Simulation summary

SrBa (Pm-3m) by r2SCAN meta-GGA => volume 61 Å³ per atom
GeS2 (P41212) by DFT (PBEsol) => volume 23 Å³ per atom; vs experiment: GeS2 (I-42d): volume 22.88 Å³/atom (diffraction)
CuCo (Pm-3m) by EAM (force field) => volume 12 Å³ per atom
Ca2SrSe3 (P-3m1) by GAM => volume 29 Å³ per atom